First-principles data

the study of a defect (r2SCAN, against HSE06's band edges) gives interstitial H in In3GaO6 (space group Ia-3) a defect formation energy E_f (EF at midgap, most favorable chemical potentials) of -0.38 eV.
r2SCAN+rVV10 predicts that Al2Cu2TeSe3 (space group No. 5) has an enthalpy of formation of -0.64 eV/atom.
r2SCAN+rVV10 predicts that PbRb2O3 (space group No. 36) has a shear modulus G of 18 GPa and an elastic modulus (E) of 48 GPa.
r2SCANh predicts that Hf7CrSr8N16 (space group No. 12) has a V/N of 14.0 A^3/atom.
RPBE gives the (11-21) facet of Fe2P-type Pd2Ge a RPBE adsorption energy of H of -0.318 eV, an adsorption energy of CO calculated with the RPBE functional of -1.12 eV and a RPBE ΔΔE_ads (H − CO) of 0.81 eV.
r²SCAN predicts that Co3LaSi2 (space group No. 74) has a compression modulus of 164 GPa.
r²SCAN predicts that the (111) facet of SnPd2BaSb (space group No. 11) has a vacuum work function of 3.74 eV.
r²SCAN predicts that Pd4La3P4 (space group No. 71) has an enthalpy of formation of -1.26 eV/atom.
r²SCAN gives InHg2CuS4 (space group No. 31) a mass per unit volume of 6.24 g/cm3, an energy above the convex hull of competing phases of 15 meV atom⁻¹, a cohesive energy Ec of 2.80 eV/atom and a total density of states (TDOS) at EF of 0.00 per eV per atom.
DD-r2SCANH with spin-orbit coupling gives Cd5ZnO6 (space group C2/m) a calculated energy gap of 1.49 eV. When Cd5ZnO6 (alloy, Fm-3m) is measured, the band gap is 1.09 eV (film, ARPES).
r2SCAN+rVV10 gives AlGePo (space group No. 164) a net spin moment of 0.00 μ_B/atom.
r²SCAN gives the (10-17) facet of ZrLi2TeO6 (space group No. 146) an E_surf of 1.54 J/m^2.
HSE06, as a correction to r2SCAN+rVV10 predicts that the (20-1) surface of La2O2(SO4) (space group C2/c) has a HSE06 ionization potential of 7.20 eV and an electron affinity (EA) from the HSE06 hybrid functional of 0.43 eV.
G0W0 from r2SCAN predicts that NbSnSrNaO6 (space group No. 216) has a calculated electronic energy gap Eg in the G0W0 approximation of 5.56 eV.
r²SCAN gives NpBi6O12 (space group No. 148) (remark: the magnetic order is undecided) a largest local moment of 1.03 Bohr magnetons, a Js of 0.04 T and an energy of the lowest non-ferromagnetic order relative to the ferromagnetic state of 0.0 meV per magnetic atom.
r²SCAN predicts that the (40-1) facet of Zn16Si16Sb31P (space group No. 5) (remark: may be polar) has an E_surf of 0.70 J/m^2.
r2SCAN+rVV10 gives the (131) surface of Ag2TeSe3 (space group Cc) an E_surf of 0.47 J/m^2.
r²SCAN predicts that Al4Ni15V (space group No. 123) (remark: the magnetic order is undecided) has a net spin moment of 0.13 μ_B/atom.
r²SCAN predicts that the (01-12) facet of TaBa3NaO6 (space group No. 167) has an E_surf of 0.92 J/m^2.
r²SCAN predicts that Bi2Pd3Te2 (space group No. 12) has a calculated energy gap of 0.00 eV.
LDA gives the (110) surface of B20 PtAl (space group P213) a vacuum work function of 4.77 eV.
HSE predicts that AlGaO3 (space group No. 155) has a calculated energy gap of 6.09 eV. As measured, AlGaO3 (alloy, R-3c) has a band gap of 6.45 eV (film, XPS energy-loss onset).
r2SCAN+rVV10 predicts that Ba3TlOTe (space group No. 63) (no spin) has a V/N of 34.8 A^3/atom.
r2SCAN+rVV10 predicts that PtZn23Cd8Te32 (space group No. 111) has a V/N of 29.6 A^3/atom.
r2SCAN+rVV10 predicts that V2CuTe4 (space group No. 6) has a largest local moment of 1.93 Bohr magnetons, a Js of 0.25 T, a magnitude of the spin polarisation of the Fermi-level density of states of 41 % and an energy of the lowest non-ferromagnetic order relative to the ferromagnetic state of 10 meV per magnetic atom.
HSE predicts that CdZn2O3 (space group Cmc21) has a calculated direct band gap of 1.86 eV and a calculated Eg (with SOC) of 1.85 eV.
the study of a defect in DD-RSH-CAM (with r2SCAN+rVV10's lattice and size correction) gives aluminum-site selenium (SeAl) in beta-aluminum telluride a DD-RSH-CAM donor transition level below the conduction band minimum of 2.05 eV, an EA − E_VBM of the defect (DD-RSH-CAM) of 0.94 eV and a distance of the deepest charge transition level from the closer band edge, calculated with DD-RSH-CAM of 1.04 eV.
r2SCAN+U predicts that Cu8SrBa15O24 (space group No. 5) has an enthalpy of formation of -2.25 eV/atom.
r2SCAN+rVV10 predicts that anosovite-type tantalum(V) nitride has a shear modulus G of 109 GPa and an elastic modulus (E) of 286 GPa.
r²SCAN predicts that the (100) facet of Sn2Ti3O10 (space group No. 35) has an E_surf of 0.85 J/m^2.
the study of doping limits (r2SCAN, against HSE06's band edges) predicts that AgZnGaSe3 (space group Cm) has an EC − EF at the n-type doping limit of 0.194 eV and a Fermi-level limit for hole doping, measured upward from the top of the valence band of -0.11 eV.
r²SCAN predicts that Ba2Sc2O5 (space group Ima2) (element: O) has a surface oxygen vacancy formation energy of 4.77 eV.